Calculated properties

* Ca2ZnO2I2 (C2/m): HSE06 computed minimum vertical band gap 4.314 eV
* HfSe (No. 109): LAK (remark: doubtful: the gap is so narrow that the bands may be crossed or inverted) computed minimum vertical band gap 0.129 eV
* Cl3Sn (No. 148): r2SCAN+D3(BJ) computed minimum vertical band gap 3.121 eV
* ZrO2 (P42/nmc), at 20 GPa: PBEsol computed minimum vertical band gap 3.994 eV [measured: ZrO2 (tetragonal, P42/nmc): smallest direct gap = 5.87 eV (film, nanostructure, 5 nm layers in Al2O3 nanolaminate, Al2O3 absorption subtracted, optical transmission and reflection)]
* Li2Nb2SSe3 (No. 156): r2SCAN0+SOC computed minimum vertical band gap 2.083 eV
* Al5P4As (Imm2), at 2 GPa: PBEsol+D3(BJ) computed minimum vertical band gap 1.188 eV
* Cd2MgTe4Zn (No. 8), biaxially strained by +3% in the (010) plane: GW (G₀W₀@r2SCAN) computed minimum vertical band gap 1.883 eV
* hexagonal LiO (P63/mmc), +1.6% biaxial strain in the (0001) plane, other dimensions held: DD-RSH-CAM computed minimum vertical band gap 7.026 eV [measured: unstrained LiO (P63/mmc): optical gap = 3.0 eV (powder, 295 K, UV/Vis diffuse reflectance)]
* SrGeNb2O8 (C2/m), -1% biaxial strain in the (001) plane: r2SCAN computed minimum vertical band gap 4.709 eV
* ordered Sc2Se1.75S1.25 (No. 5): HSE06 computed minimum vertical band gap 1.647 eV
* Al4As2PSb (No. 82): HSE06 computed minimum vertical band gap 1.748 eV
* CdPb4S3Se2 (No. 160): HSE03+SOC computed minimum vertical band gap 0.780 eV
* titanium disulfide (TiS2) (No. 141): HSE06 (remark: doubtful) computed minimum vertical band gap 0.531 eV
* CdHg2Se5Zn2 (No. 119): HSE06 computed minimum vertical band gap 0.974 eV
* sphalerite (zinc sulphide): GW (G₀W₀@PBE) computed minimum vertical band gap 3.366 eV [measured: band gap = 3.8 eV (zincblende, direct)]
* ordered Mg0.5Zn0.5O (No. 187): HSE06 computed minimum vertical band gap 3.792 eV [measured: Mg0.5Zn0.5O (alloy, P63mc): band gap = 4.5 eV (film)]
* CZTS (Cu2ZnSnS4) (No. 121): LDA (remark: doubtful: the gap is so narrow that the bands may be crossed or inverted) computed minimum vertical band gap 0.072 eV
* rutile SnO2 (P42/mnm), +2.4% uniaxial strain along [100]: DSH computed minimum vertical band gap 4.055 eV [measured: unstrained SnO2 (P42/mnm): band gap = 3.6 eV (bulk)]
* GeLi2MgTe4 (No. 82), biaxially strained by +1% in the (001) plane: LDA computed minimum vertical band gap 1.221 eV
* ordered Ge0.5Si0.5O2 (No. 65), biaxially strained by -1% in the (001) plane: HSEsol computed minimum vertical band gap 5.341 eV
* Cd2MgO6W (No. 146), [0001]–[11-20] shear strain: +4.5%: HSE06 computed minimum vertical band gap 4.051 eV
* AsCdGaSe (No. 160), lattice parameters set to CdGaAsS values: GW (G₀W₀@r2SCAN) computed minimum vertical band gap 1.587 eV
* vacancy-ordered double perovskite rubidium hexachlorostannate, ε_[001] = -1%, uniaxial: RS-DDH computed minimum vertical band gap 5.455 eV [measured: unstrained Rb2SnCl6 (Fm-3m): optical gap = 4.42 eV (powder, diffuse reflectance)]
* CdI2-type SiS2 (P-3m1), +1.5% uniaxial strain along [11-20]: LDA computed minimum vertical band gap 1.784 eV
* ordered Mg0.8Hg0.2O (No. 87): mBEEF computed minimum vertical band gap 2.527 eV
* Lu2Pb2O7 (Fd-3m): DD-RSH-CAM computed minimum vertical band gap 3.062 eV
* Sr2ZnBi2 (Cmc21): TASK computed minimum vertical band gap 0.807 eV
* CaCl4CsRb (No. 107): HLE17 computed minimum vertical band gap 6.207 eV
* B2PSb (No. 160), biaxially strained by +3% in the (11-20) plane: r2SCAN50 computed minimum vertical band gap 3.915 eV
* As4Ga2SiZn (No. 121), biaxially strained by -2% in the (100) plane: HISS computed minimum vertical band gap 1.986 eV, elastic strain energy 7.920 meV/atom, mean in-plane stress (negative in compression) -2.976 GPa
* MgCd3S2Se2 (R3m): HSE06 computed minimum vertical band gap 1.296 eV, direction-averaged hole mass m_h (harmonic mean) 0.527 m0
* ordered AlAs0.2Sb0.8 (No. 160), under 0.5 GPa pressure: HSE06 computed minimum vertical band gap 1.086 eV